Simulation summary

[DFT-r2SCAN] tetragonal LaVO4 (lanthanum orthovanadate) (space group I41/a): shear modulus (Hill average) = 48.00 GPa, Young's modulus (Hill average) = 128.8 GPa, elastic constant C11 = 201.7 GPa, elastic constant C12 = 116.0 GPa, elastic constant C13 = 99.25 GPa
[DFT-HSE06] orthorhombic CrHf4N6Nb (space group Amm2): volume = 11.2 Å³/atom
[DFT-r2SCAN] trigonal MgN2Ti (space group P3m1): calculated smallest direct gap = 2.100 eV
[DFT-r2SCAN] hexagonal NiPdSnSr (space group P-6m2): density of states within about 0.2 eV of the Fermi level = 0.571 states/eV per atom
[r²SCANh] Rb2MgCdF6 (space group Fm-3m), -1% biaxial strain in the (001) plane: calculated band gap = 6.98 eV
[HSE06+D3] orthorhombic BrCl3Sn (space group Pmn21), under 1 GPa: mean electron effective mass = 0.72 m_e
[DFT-r2SCAN] triclinic Mg2As2O7 (magnesium diarsenate) (space group P-1): volume = 11.9 Å³/atom; vs measured: Mg2As2O7 (C2/m): volume = 11.77 Å³/atom (diffraction)
[DFT-r2SCAN] YAgSe2 (space group R-3m), on the lattice of ScAgSe2: mean electron effective mass = 0.70 m_e
[SevenNet-l3i5 (machine-learned potential)] Mg7NiO8 (space group P4/mmm): shear modulus (Hill average) = 97.96 GPa, Young's modulus (Hill average) = 242.7 GPa, elastic constant C11 = 259.4 GPa, elastic constant C12 = 101.2 GPa, elastic constant C13 = 100.9 GPa, elastic constant C33 = 270.5 GPa
[DFT-PBEsol] Zr5TaGe4 (space group P4/m), +2% biaxial strain in the (001) plane, other dimensions held (remark: doubtful: the k-mesh, or the interpolation on it, may be too coarse): density of states within about 0.2 eV of the Fermi level = 0.669 states/eV per atom
[PBEsol+DMFT] infinite-layer CaFeO2 (space group P4/mmm), under 4 GPa: largest lasting moment of a d shell in the paramagnet = 3.747 μB, largest instantaneous moment of a d shell = 3.798 μB
[HLE17] monoclinic AgH4Li3Se4 (space group P2): hole mass (harmonic mean over directions) = 1.006 m_e
[MACE-MPA-0 (machine-learned potential)] GeSi12C (space group R3m): elastic constant C44 = 40.76 GPa, Poisson's ratio (Hill average) = 0.279, Vickers hardness (empirical estimate) = 6.868 GPa, longitudinal speed of sound in a polycrystal = 7.563 km/s, transverse speed of sound in a polycrystal = 4.188 km/s, elastic Debye temperature = 518.0 K
[DFT-HSE06] trigonal Pt2Se3TaTe3 (space group P3m1): calculated band gap = 0.00 eV
[DFT-HSE06] trigonal Hg2Se3Zn (space group P-3m1): calculated band gap = 0.00 eV
[GW (G₀W₀@r²SCAN)] tetragonal As2Ga3P (space group I-4m2): calculated band gap = 1.97 eV
[DFT-HSE06] hexagonal As3LaMg2Zn (space group P63/mmc): density = 4.592 g/cm³, mean distance to the nearest neighbour = 2.650 Å, lattice constant a = 4.264 Å, lattice constant c = 21.94 Å, mean distance from the As site to its first shell of neighbours = 2.609 Å
[HSE06+D3] C3H5N9 (space group P-1), at 3 GPa: lattice constant a = 4.781 Å, lattice constant b = 5.721 Å, lattice constant c = 11.30 Å, density = 1.912 g/cm³, mean distance to the nearest neighbour = 1.185 Å, shortest distance from H to its first shell of neighbours = 1.015 Å
[DFT-HSE06] trigonal Se3SnTe5Ti3 (space group P3m1): calculated band gap = 0.00 eV
[PET-OMat-S (machine-learned potential)] tetragonal Co6MnTi (space group P4/mmm), +0.5% (001) biaxial strain: energy relative to the unstrained cell = 0.573 meV/atom, mean in-plane stress, positive in tension = 1.655 GPa
[DFT-PBEsol] ZnCd3S4 (space group P-43m): volume = 23.1 Å³/atom
[DFT-PBEsol] orthorhombic Al2As3In (space group Imm2): lowest optical phonon at the zone centre (negative if imaginary) = 64.93 cm⁻¹
[PET-MAD-S 1.6 (machine-learned potential)] cubic Li9NTe3 (space group Pm-3m): shear modulus (Hill average) = 26.20 GPa, Young's modulus (Hill average) = 62.28 GPa, elastic constant C11 = 63.14 GPa, elastic constant C12 = 18.41 GPa, elastic constant C44 = 29.12 GPa, Poisson's ratio (Hill average) = 0.189
[DFT-HSE06] hexagonal Ga2Lu (space group P6/mmm): density of states within about 0.2 eV of the Fermi level = 0.329 states/eV per atom, mean Fermi velocity = 7.839 10⁵ m/s, shear modulus (Hill average) = 56.54 GPa, Young's modulus (Hill average) = 138.1 GPa, elastic constant C11 = 163.5 GPa, elastic constant C12 = 37.09 GPa
[DFT-r2SCAN] rhombohedral Ga3MgRu4 (space group R-3m): density = 9.581 g/cm³, mean distance to the nearest neighbour = 2.568 Å, lattice constant a = 4.275 Å, lattice constant c = 20.95 Å, mean distance from the Ru site to its first shell of neighbours = 2.717 Å
[r²SCAN+rVV10] VAlO3 (space group P63/mmc): net magnetic moment = 0.40 μB/atom
[MACE-MPA-0 (machine-learned potential)] hexagonal Nb3Si2Sn2Ti (space group P-6m2): formation energy = -0.26 eV/atom
[SevenNet-l3i5 (machine-learned potential)] rhombohedral ordered Ga0.2Al0.8P0.4As0.6 (space group R3m), under +1.8% shear between [11-20] and [0001]: energy relative to the unstrained cell = 0.680 meV/atom, shear stress = 0.541 GPa
[DFT (LDA)] tetragonal AsMnNa (space group P4/nmm) (remark: not the ground state): calculated band gap = 0.00 eV
[DFT-HSE06] monoclinic AgBaCrTe3 (space group P21/m), ferromagnetic: calculated band gap = 0.44 eV
[HSE06+D3] Ge2H4O2SSe (space group Pc): volume = 15.0 Å³/atom
[RPA@r²SCAN] LaCuO3 (space group Pm-3m): formation energy = -2.13 eV/atom